DFT results

GW (G₀W₀@PBE) run on tetragonal LuTaO4 (P-4m2), at 3 GPa (remark: doubtful: the step to a band edge, which was taken from another method's bands, may not hold here) finished: calculated minimum direct band gap = 2.485 eV
r2SCAN run on monoclinic YIn2Al2N5 (Cm) finished: calculated band gap = 1.56 eV
r2SCAN+D3(BJ) run on KNbO3 (P4mm), +2.4% uniaxial strain along [100], other dimensions held (remark: without LO-TO splitting) finished: top zone-centre optical mode = 598 1/cm [lab value: unstrained KNbO3 (orthorhombic perovskite, Amm2): highest zone-centre phonon = 602 cm⁻¹ (ceramic, 300 K, Raman scattering)]
PBEsol run on monoclinic NbSb2 (C2/m) finished: near-Fermi-level density of states (DOS, window half-width ≈ 0.4 eV) = 0.252 states/eV per atom